DFT results

formula, symmetry, functional, remark, average volume per atom [Å³/atom], experiment
quartz (silicon dioxide), No. 154, MACE-MPA-0 (machine-learned potential), -, 13, volume = 12.56 Å³/atom (diffraction)
Cu2SiS3, Cmc21, GGA-PBEsol, -, 17, -
BaSr5Ti4O14, Cmmm, r²SCAN, -, 13, -
Al2 B3 N6 Sc1, No. 157, vdW-DF3-opt2, -, 9, -
F6 Hg2 Nb1, No. 162, SevenNet-0 (machine-learned potential), -, 19, -
uranyl metaborate, No. 5, MACE-MPA-0+D3(BJ) (machine-learned potential), -, 13, "volume = 12.88 Å³/atom (296 K, diffraction)"
As4 Nb1 Se4 Ta3, No. 5, PET-OMat-S (machine-learned potential), -, 19, -
Ir4 Ru1 Y5, No. 123, PET-MAD-S 1.6 (machine-learned potential), -, 20, -
Al2 Ge1 O5, No. 63, r²SCAN, -, 10, -
Al5 Co1 Cu1 Pt1, No. 99, r²SCAN, -, 14, -
Cd1 Sb1 Tl1, No. 62, r2SCAN+SOC, -, 29, volume = 28.34 Å³/atom (diffraction)
RhAg2Au6, Immm, GGA-PBEsol, -, 17, -
La2 Pt6 Zn1, No. 164, r²SCAN, -, 19, -
Pd1 Rh4, No. 71, GGA-PBEsol, -, 14, -
Ca2 Ge1 O6 Ti1, No. 87, rigid-ion Morse (force field), -, 11, -
Al4 As4 Ga1 Sb1, No. 8, HSE, -, 24, -
Au1 Sb1 Te1, No. 15, GGA-PBEsol, doubtful: it relaxed to a cell whose proportions differ from the given one's by over 8%, 26, -
InSeO3F, P-1, GGA-PBEsol, -, 14, -
Ge4 Ta1 Zr5, No. 83, SevenNet-l3i5 (machine-learned potential), -, 19, -
WSSe, Pnnm, PET-OMAD-S+D3(BJ) (machine-learned potential), -, 18, -
Pd4 Rh1 Sc5, No. 123, SevenNet-0 (machine-learned potential), -, 18, -
Fe3PtNi3, I4mm, GGA-PBEsol, doubtful: it relaxed to a cell whose proportions differ from the given one's by over 8%, 12, -
As1 Cd2 Ge2 P3, No. 5, r²SCAN, -, 23, -
Al2 B1 Ga1 N4, No. 82, GGA-PBEsol, -, 9, -